{"formula": "hexagonal MoMnP", "sg": "P-62m", "xc": "DFT (r2SCAN)", "largest atomic moment [μB]": 2.52, "magnetisation [T]": 0.00, "size of the spin polarisation at Fermi level [%]": 0.0, "lead of parallel spins over the best other order [meV per magnetic atom]": -112}
{"formula": "MoBr2F", "sg": "C2/m", "xc": "r²SCAN+rVV10", "largest atomic moment [μB]": 1.32, "magnetisation [T]": 0.00, "lead of parallel spins over the best other order [meV per magnetic atom]": -244}
{"formula": "monoclinic MnCrSe2", "sg": "C2/m", "xc": "DFT (r2SCAN)", "largest atomic moment [μB]": 4.35, "magnetisation [T]": 0.00, "lead of parallel spins over the best other order [meV per magnetic atom]": -112}
{"formula": "BaSrFe2O4", "sg": "I-42m", "xc": "r²SCAN+U+rVV10", "largest atomic moment [μB]": 3.39, "magnetisation [T]": 0.00, "lead of parallel spins over the best other order [meV per magnetic atom]": -108}
{"formula": "Mg2Co", "sg": "I4/mcm", "xc": "DFT-PBE", "largest atomic moment [μB]": 1.15, "magnetisation [T]": 0.23, "size of the spin polarisation at Fermi level [%]": 12, "lead of parallel spins over the best other order [meV per magnetic atom]": 18}
{"formula": "monoclinic ZnMnFeO4", "sg": "C2/c", "xc": "r²SCAN+U", "remark": "the magnetic order is undecided", "largest atomic moment [μB]": 3.98, "magnetisation [T]": 0.15, "lead of parallel spins over the best other order [meV per magnetic atom]": -34}
{"formula": "hexagonal Li3B2I", "sg": "P63/mmc", "xc": "DFT (r2SCAN)", "largest atomic moment [μB]": 0.01, "magnetisation [T]": 0.02, "size of the spin polarisation at Fermi level [%]": 47, "lead of parallel spins over the best other order [meV per magnetic atom]": 2}
{"formula": "double perovskite NaLa2RuO6", "xc": "DFT-PBE", "largest atomic moment [μB]": 1.49, "magnetisation [T]": 0.00, "lead of parallel spins over the best other order [meV per magnetic atom]": -16, "measured": "ordered moment = 1.87 μB (for Ru, at 4 K, by neutron diffraction, on a powder)"}